Calculated properties

MACE-MPA-0 (machine-learned potential) run on niobium molybdenum chromium nitride (NbMo2CrN4) in P-6m2, #187 (remark: without LO-TO splitting) finished: highest phonon wavenumber at q = 0 (without LO–TO splitting) = 583 cm^-1
r2SCAN run on HfZrBi2Br2, sheet, +1.5% biaxial strain in its plane finished: DOS within ~0.2 eV of EF = 0.480 states/eV per atom
PBE run on TiSe2 (titanium(IV) selenide) in P4_2/nmc, #137 finished: atomic volume = 22 Å³ per atom [observed: TiSe2 (P-3m1): volume = 21.60 Å³/atom (diffraction)]
PBE run on LiAgClBr in P4/mmm, #123, (100) plane strained biaxially by +1.2% finished: strain energy = 0.761 meV/atom, mean in-plane normal stress in the tension-positive convention = 0.592 GPa